Computed values

crystal, symmetry, system, theory, remark, result, lab value
monoclinic MoV3O8, "Cm, #8", at 6 GPa, PBE+U, -, "near-Fermi-level density of states (DOS, window half-width ≈ 0.4 eV) 0.309 states/eV per atom", -
tetragonal NbN (niobium(III) nitride), "I41md, #109", -2.25% biaxial strain in the (001) plane, PBE, -, softest optical mode frequency at q = 0 (negative if unstable) 221.1 1/cm, -
Pt2Si, P63/mmc, -, r2SCAN, -, "near-Fermi-level density of states (DOS, window half-width ≈ 0.2 eV) 0.388 states/eV per atom", -
monoclinic TeSi3O8, "C2, #5", -, PBEsol, doubtful, m_h* (harmonic average over directions) 5.629 m_0, -
Sr2Ag5Zn5, P6mm, +0.5% biaxial strain in the (0001) plane, PBE, -, ⟨σ_∥⟩ (tension positive) 0.526 GPa, -
TaReS4, -, sheet, PBEsol, -, conduction band minimum below the vacuum level 4.37 eV, -
tetragonal LaSc2AlN4, "I-4m2, #119", on the lattice of InSc2AlN4, r2SCAN, -, nearest-neighbor distance averaged over all atoms 2.057 Å; avg. NN distance at the La site (6 neighbors) 2.291 Å, -
rock salt rubidium bromide, "Fm-3m, #225", -, PBE, -, V/N 43.2 Å³/atom, volume 40.65 Å³/atom (diffraction)